First-principles data

crystal, symmetry, system, functional, result, expt.
orthorhombic Hg2Be2STe3, Pmm2, "(001) biaxial strain, ε = -1%", GW (G₀W₀@PBE), calculated minimum direct band gap 0.611 eV, -
monoclinic GaScN2, Cm, under uniaxial strain of +1% in the [010] direction, DD-r²SCANH, calculated minimum direct band gap 3.302 eV, -
tetragonal V2LuLaO8, I-4m2, "(001) biaxial strain, ε = +1%", DD-r²SCANH, calculated minimum direct band gap 5.598 eV, -
3C-SiC, F-43m, +1.5% shear strain between [110] and [001], DD-PBE0, calculated minimum direct band gap 5.617 eV, "unstrained SiC (3C, F-43m): smallest direct gap 6.0 eV (298 K)"
orthorhombic Pb3O4 (red lead), Pbam, "under biaxial strain of +1.5% in the (100) plane, other dimensions fixed", HSE06, calculated minimum direct band gap 2.529 eV, -
Ca2LaTaSe6, R-3, -, optB86b-vdW, calculated minimum direct band gap 0.761 eV, -
orthorhombic Mg2GeO4 (magnesium orthogermanate), Imma, "uniaxially strained by +2% along [001], zero transverse strain", HSE06, calculated minimum direct band gap 4.891 eV; strain energy per atom 2.895 meV per atom; tension-positive uniaxial stress 4.406 GPa, "Mg2GeO4 (spinel, Fd-3m): optical gap 5.1 eV (film, spectroscopic ellipsometry)"
monoclinic Zn2Be2SeS3, C2, -, BEEF-vdW, calculated minimum direct band gap 3.050 eV, -
rhombohedral Al3Ga2N5, R3m, at p = 4 GPa, HSE06, calculated minimum direct band gap 4.351 eV, "Al3Ga2N5 (alloy, P63mc): band gap 5.0 eV (film, 10 K, band-edge photoluminescence peak)"
cubic spinel zinc gallate, -, -, rVV10, calculated minimum direct band gap 2.219 eV, -
tetragonal Al5PSb4, I-4, "under biaxial strain of +2.4% in the (001) plane, other dimensions fixed", DD-PBE0, calculated minimum direct band gap 1.700 eV, -
monoclinic Mg3SSeTe, Cm, -, r2SCAN, calculated minimum direct band gap 2.704 eV, -
cubic Rb3SO4F, P-43m, -, mBJ, calculated minimum direct band gap 8.465 eV, -
In2GaF5, I4mm, "+2% uniaxial strain along [110], other dimensions held", GW (G₀W₀@r²SCAN), calculated minimum direct band gap 5.038 eV, -
tetragonal NbTl2CsSe4, I-42m, keeping the RbTl2NbSe4 lattice, rMGGAC, calculated minimum direct band gap 2.348 eV, -
perovskite lanthanum yttrium oxide, -, "under biaxial strain of +2.4% in the (001) plane, other dimensions fixed", evGW0@PBEsol, calculated minimum direct band gap 7.791 eV, -
orthorhombic ZrLiNO, Pmmn, -, HSE06, calculated minimum direct band gap 2.872 eV, -
orthorhombic LiKO, Cmce, shear strain of +1.5% between the [100] and [010] directions, GW (G₀W₀@PBEsol), calculated minimum direct band gap 4.603 eV, -
Ag2GaBO4, I-4, -, N12-SX, calculated minimum direct band gap 2.349 eV, -
rhombohedral Y2S3 (yttrium sulfide), R-3c, -, AM05, calculated minimum direct band gap 2.587 eV, "Y2S3 (monoclinic, P21/m): band gap 2.58 eV"
tetragonal perovskite barium metaplumbate, -, "(100) biaxial strain, ε = -1%", PBE0, calculated minimum direct band gap 1.056 eV; strain energy per atom 2.266 meV per atom; avg. in-plane stress (+ = tension) -2.395 GPa, -
AgCuSc2S4, I-42m, -, HSE06, calculated minimum direct band gap 2.536 eV; directional harmonic mean hole mass ⟨1/mh*⟩⁻¹ 1.272 m_0, -
monoclinic H2CdO2, -, "(001) biaxial strain, ε = +3%", evGW@r²SCAN, calculated minimum direct band gap 4.649 eV, -
h-MgO, P63/mmc, +1.5% biaxial strain in the (11-20) plane, r2SCAN, calculated minimum direct band gap 4.018 eV, "unstrained MgO (magnesia, Fm-3m): band gap 7.8 eV"